Calculated properties

compound  symmetry  system  functional  result  experimental value
ordered In0.75Ga0.25P0.25As0.75  #25  (001) biaxial strain, ε_∥ = -3%, ε_⊥ = 0  PBEsol  energy relative to the unstrained cell 21.02 meV/atom; mean in-plane stress, positive in tension -4.591 GPa  -
SnGe2N4  #74  -  PBEsol  longest distance from N to its first shell of neighbours 2.142 Å  -
TiSn3S6Se2  Cm  +1.2% biaxial strain in the (001) plane  PET-MAD-S 1.6+D3(BJ) (machine-learned potential)  volume 23.5 Å³ per atom  -
Dy2EuGe4  #63  -  PBE+U  formation energy -0.65 eV per atom  -
TaPtAs2Br2  #6  +1% axial strain along [010] at fixed cross-section  rev-vdW-DF2  density of states within about 0.2 eV of the Fermi level 0.389 states/eV per atom  -
Ta2Si  I4/mcm  +1% biaxial strain in the (100) plane  PBEsol  density of states at the Fermi level 0.518 states/eV per atom  -
cubic perovskite lead metastannate  #221  -  GW (G0W0@PBE)  calculated band gap 2.85 eV  PbSnO3 (Fd-3m): band gap 2.8 eV (powder, UV-vis diffuse reflectance)
CsReN2F2  #15  uniaxial strain ∥ [100]: +2%  LDA  calculated band gap 1.10 eV  -